{"compound": "CuAu-ordered CuInS2", "method": "r2SCAN+D3(BJ)", "V/N [Å3/atom]": 20.9, "experiment": "CuInS2 (I-42d): volume 21.22 Å³/atom (diffraction)"}
{"compound": "Cr2AlY6N3", "space_group": "C2/m", "method": "HSE06", "remark": "not the ground state", "V/N [Å3/atom]": 20.3}